First-principles data

| Crystal | Space group | Case | Method | Result | experiment |
|---|---|---|---|---|---|
| Rb2SiAsP | Ima2 | - | HSE12s | calculated smallest direct gap 2.295 eV | - |
| chalcopyrite silver aluminum ditelluride | - | at 3 GPa | DFT-LDA | calculated smallest direct gap 1.190 eV | AgAlTe2 (chalcopyrite, I-42d) at ambient pressure: band gap 2.2 eV |
| CuInCl4 | C2/m | - | PBE0 | calculated smallest direct gap 2.354 eV | - |
| PbSrTi2O6 | P4/mmm | - | DFT (PBEsol) | calculated smallest direct gap 2.057 eV | - |
| orthorhombic zinc silicon nitride | - | +4.5% shear, axes [001] and [100] | r2SCAN meta-GGA | calculated smallest direct gap 4.138 eV | - |
| CsRbMgFeH6 | P3m1 | - | HSE06 hybrid DFT | calculated smallest direct gap 3.648 eV; shear modulus (Hill average) 13.65 GPa; Young's modulus (Hill average) 34.08 GPa; elastic constant C11 37.17 GPa; elastic constant C12 14.56 GPa; elastic constant C13 -0.02 GPa | - |
| Au2CdSiS4 | Pmn21 | - | DFT (PBEsol) | calculated smallest direct gap 1.561 eV | - |
| C14H4Br10 | P-1 | at 3 GPa | DD-RSH-CAM | calculated smallest direct gap 4.571 eV | - |
| silicon(IV) oxide (SiO2) | Ia-3d | under biaxial strain of +1.5% in the (111) plane, other dimensions fixed | HSE06 hybrid DFT | calculated smallest direct gap 7.312 eV | unstrained SiO2 (P42/mnm): optical gap 8.75 eV (single crystal, 290 K, optical absorption threshold) |
| PbCd2SSe2 | Cm | - | DFT (PBEsol) | calculated smallest direct gap 1.752 eV | - |
| Sc2InGaN4 | Ima2 | at 7.5 GPa | HSE06 hybrid DFT | calculated smallest direct gap 3.339 eV | - |
| ZrSeS | P-3m1 | - | B3PW91 | calculated smallest direct gap 1.840 eV | - |
| Ga3AlPAs3 | Pmm2 | +3% strain along the [100] axis, no transverse cell relaxation | r²SCANh | calculated smallest direct gap 1.745 eV | - |
| C4H10F4SnS2 | P21/c | - | MGGAC | calculated smallest direct gap 5.385 eV | - |
| Zr2SnSe6 | P-31m | - | HSE06+D3(BJ) | calculated smallest direct gap 0.835 eV | - |
| MgCdSe2 | I-42d | constrained to the MgHgSe2 lattice | r²SCANh | calculated smallest direct gap 2.647 eV | - |